Simulation summary

MgY2Ni9 (R3m), -0.75% biaxial strain in the (10-10) plane / r²SCAN / net magnetic moment μ 0.23 μB per atom
Zn₈Ag (I4/mmm, No. 139) / PET-OMAD-S (machine-learned potential) (remark: without LO-TO splitting) / maximum zone-center phonon frequency (no LO-TO splitting) 175 cm^-1
Pd₄MnNi₄ (I4/mmm, No. 139) / PBEsol / net magnetic moment μ 0.80 μB per atom
CrPt₄ (P-1, No. 2) / MACE-MPA-0 (machine-learned potential) / B0 228 GPa
Au₂CdSiS₃Te (Cm, No. 8) / PET-MAD-S 1.6 (machine-learned potential) (remark: without LO-TO splitting) / maximum zone-center phonon frequency (no LO-TO splitting) 486 cm^-1
FeN (I4/mmm, No. 139) / CHGNet 0.3.0 (machine-learned potential) / V/N 8.4 Å³/atom; vs observed: FeN (F-43m): volume = 9.99 Å³/atom (diffraction)
AgMg₅ (I4/mcm, No. 140), in the unit cell of AgIn₅ / HSEsol / theoretical energy band gap 0.00 eV
Ta2W3Mo4 (P-3m1) / PBEsol / DOS within ~0.2 eV of EF 0.425 states/eV per atom
TiW₂S₂Se₄ (P3m1, No. 156) / HSE06+D3(BJ) / DOS within ~0.2 eV of EF 0.147 states/eV per atom
TiMo2TaO8 (P-6m2) / HSE06 / DOS within ~0.4 eV of EF 0.162 states/eV per atom / spin polarization near EF -27.29 % / largest on-site spin moment 0.525 μ_B
Cs₂PbTe₂ (Ibam, No. 72) / PBEsol / formation energy per atom -0.77 eV atom⁻¹
Cd₂HgZnS₄ (Pm, No. 6) / PBEsol / formation energy per atom -0.54 eV atom⁻¹
Fr₉Bi₂Sb (Immm, No. 71) / PET-MAD-S 1.6 (machine-learned potential) (remark: doubtful: it relaxed to a cell whose proportions differ from the given one's by over 8%) / formation energy per atom -0.28 eV atom⁻¹
SnGe₇SeTe₇ (Cm, No. 8) / r²SCAN / average electron effective mass 0.28 mₑ
Fe₃As (Pm-3m, No. 221) / HSE06 / theoretical energy band gap 0.00 eV
CsCo₂Se₂ (I4/mmm, No. 139) / r²SCAN / DOS within ~0.2 eV of EF 0.561 states/eV per atom / spin polarization near EF -66.38 % / largest on-site spin moment 2.236 μ_B; vs observed: ordered moment = 0.772 μB (single crystal, for Co, 10 K, single-crystal neutron diffraction)